Crystal	Space group	System	Method	Remark	Result	observed
WMoO6	R3m	-0.5% biaxial strain in the (0001) plane	DFT-r2SCAN	doubtful	directional harmonic mean hole mass ⟨1/m_h*⟩⁻¹ 1.668 m0	-
C16H8N2	P-1	-	r²SCAN+D3(BJ)	doubtful: two programs disagree under rVV10	lattice parameter along the a axis 3.764 Å	a = 3.798, b = 8.391, c = 9.099 Å (103 K, X-ray diffraction, on the paper's own axes)
Co7Sn	Fm-3m	-	PET-OMat-S (machine-learned potential)	-	volume 12 Å³ per atom	-
Cd5OTe4	I-4m2	-2.4% axial strain in the [001] direction	DFT-r2SCAN	-	volume 30 Å³ per atom	-
Ag2ZnF4	I4/mmm	-	DFT (LDA)	-	volume 13 Å³ per atom	-
CI3F3Ge	C2/m	-	HSE06+D3	-	volume 32 Å³ per atom	-
W3Se2Te4	P-6m2	-	DFT-HSE06	doubtful: it includes the strain energy of another functional's geometry	heat of formation -0.3 eV/atom	-
Ti2Ni4SnGa	P4/mmm	-	DFT-r2SCAN	-	lowest q = 0 optical phonon frequency ν_opt (minus sign if imaginary) 95.24 1/cm	-